Simulation summary

Task: estimate the vdW-DF3-opt2 result for AuBiSn (F4̄3m, no. 216).
Answer: average Fermi velocity 7.704 10⁵ m/s

Q: What does rev-vdW-DF2 give for BaSr5S2Te2Se2 (Pm) (remark: doubtful: it includes the strain energy of another functional's geometry)?
A: The mixing energy relative to Ba₃STeSe and Sr₃STeSe in the P2/m structure is 10.61 meV per atom.

Q: What does HSE03 give for SSb₂Y₃ (P3̄m1, no. 164)?
A: The calculated VBM–CBM gap is 0.00 eV.

Q: What does GGA-PBEsol give for the (110) surface of Pt₅WZn₄ (P4/mmm, no. 123) (7.9 Å film)?
A: The surface energy γ is 2.16 J m⁻².

Task: estimate the HSE result for the (010) surface of Ba₂SeTe (Pmmn, no. 59) (13.5 Å film).
Answer: CBM depth below vacuum 2.24 eV

Q: What does HSEsol give for Hf₃InZn₂ (P4/mmm, no. 123)?
A: The mean density of states in a window of roughly ±0.2 eV centred on E_F is 0.610 states/eV per atom.

Task: estimate the GGA-PBEsol result for the neutral point defect Taᵢ in Ba₂O₆ScTa (P4/mmm, no. 123) (30-atom cell) (remark: doubtful: a label or description may not fit the structure that was computed).
Answer: calculated maximum gap around the Fermi energy 1.905 eV
Experiment gives undoped Ba2O6ScTa (Fm-3m) a band gap of 4.66 eV (powder, diffuse reflectance).

Task: estimate the DFT-LDA result for the point defect Cl_Se (next to 1 Cd and 3 Zn) in CdSe₂Zn (C2, no. 5) (1 in 18) (remark: doubtful: it includes the strain energy of another functional's geometry).
Answer: substitutional energy 0.51 eV

Q: What does r²SCAN give for the neutral point defect Oᵢ in H₅La₂ (I4₁/amd, no. 141) (28-atom cell) (remark: doubtful: the average over energy may be far from the value at the Fermi level itself, and can even change the other way)?
A: The mean density of states in a window of roughly ±0.4 eV centred on E_F is 0.133 states/eV per atom.

Task: estimate the DFT-LDA result for a neutral Sb interstitial in In3Al3P4Sb2 (P1) (48-atom cell) (remark: doubtful).
Answer: total magnetization of the cell 0.000 Bohr magnetons and maximum local spin moment 0.000 Bohr magnetons

Q: What does GGA-PBEsol give for the point defect Sb_Se in AsCu₃Se₄ (I4̄2m, no. 121) (1 in 16)?
A: The substitutional energy is 0.80 eV.

Q: What does GGA-PBEsol give for the point defect F_O in CdO₃Pb (R3̄, no. 148) (1 in 18)?
A: The calculated HOMO-LUMO energy gap ΔE_HL is 0.000 eV.

Q: What does DSH give for Br₂Cs₂I₄Th (I4/mmm, no. 139)?
A: The calculated VBM–CBM gap is 5.26 eV.

Q: What does vdW-DF2 give for the point defect Te_Sb (site 1 of 2) in Cd₂CsRbSb₂ (P4mm, no. 99) (1 in 8) (remark: doubtful: it includes the strain energy of another functional's geometry)?
A: The substitutional energy is -0.98 eV.

Q: What does r²SCAN+D3(BJ)-ATM give for the (100) surface of Sc5SiTe4 (I4/m) (13.6 Å film) (remark: doubtful: it includes the strain energy of another functional's geometry)?
A: The surface energy γ is 1.03 J m⁻².

Task: estimate the GGA-PBEsol result for AgI₄Li₂Na (I4̄2m, no. 121).
Answer: bulk modulus 17 GPa

Task: estimate the r²SCAN+D3(BJ) result for 3R-Se₂Ta.
Answer: a-axis lattice constant 3.448 Å and lattice parameter c 19.30 Å
Experiment gives Se2Ta (R3m) a = 3.428 Å (3R).

Q: What does r²SCAN give for the (001) surface of Co₈Ir (I4/mmm, no. 139) (5.3 Å film)?
A: The vacuum work function is 4.59 eV.

Task: estimate the MACE-MPA-0+D3(BJ) (machine-learned potential) result for a sheet of CaMgSbI (R-3m) (2 layers).
Answer: cleaving energy 0.17 J m⁻²

Task: estimate the r²SCAN result for the neutral point defect Va_V (site 4 of 4) in C₄GaV₈ (P1̄, no. 2) (26-atom cell, from the pure elements).
Answer: formation energy E_f 3.91 eV

Q: What does GGA-PBEsol give for the neutral point defect V_Ag (site 2 of 5) in Ag₁₂Ga₃Sn (P4/mmm, no. 123) (32-atom cell, from the pure elements)?
A: The formation energy E_f is 0.59 eV.

Task: estimate the r²SCAN result for Ag₂CuInO₈P₂ (C2/m, no. 12) (remark: doubtful).
Answer: hole eff. mass (directional harmonic avg.) 7.538 m0

Q: What does HSE12 give for the (010) surface of AlIn₂P₃ (Cm, no. 8) (18.3 Å film)?
A: The calculated min. direct gap is 2.431 eV.

Task: estimate the TM result for TiCrIrZn (F-43m).
Answer: total magnetic moment per atom 0.74 Bohr magnetons per atom

Q: What does PET-OMAD-S (machine-learned potential) give for the neutral point defect V_Ge (site 2 of 4) in Ge₄La₂PdRh (Pm, no. 6) (32-atom cell, from the pure elements)?
A: The formation energy E_f is 1.42 eV.

Q: What does DFT-LDA give for GaAl4As2Sb3 (Cm)?
A: The mean atomic volume is 25.8 Å³ per atom.

Task: estimate the HSE result for a sheet of NiO2.
Answer: CBM depth below vacuum 6.56 eV

Q: What does HSEsol give for CuRu₄Ti₅ (P4/m, no. 83)?
A: The mean density of states in a window of roughly ±0.4 eV centred on E_F is 0.429 states/eV per atom.

Task: estimate the MS1 result for the point defect Cd_Ag (site 1 of 2) in Ag₂AlInTe₄ (I4̄, no. 82) (1 in 10).
Answer: calculated maximum gap around the Fermi energy 0.748 eV and calculated HOMO-LUMO energy gap ΔE_HL 0.000 eV

Task: estimate the r²SCAN result for Ge substituting for Al in Sc9ZrAl2 (P4/mmm) (1 in 4).
Answer: substitutional energy -0.57 eV

Task: estimate the rVV10 result for a 2D form of plumboselite (O₅Pb₃Se) (1 layer).
Answer: cleaving energy 0.67 J m⁻²

Q: What does HSE12 give for C₄CrMo₄Ta (P2/m, no. 10)?
A: The mean density of states in a window of roughly ±0.4 eV centred on E_F is 0.327 states/eV per atom, the spin polarisation in the vicinity of the Fermi level is -1.15 %, the maximum local spin moment is 2.570 Bohr magnetons and the mixing energy relative to TaMo₂C₂ and CrMo₂C₂ in the R3̄m structure is 9.951 meV per atom.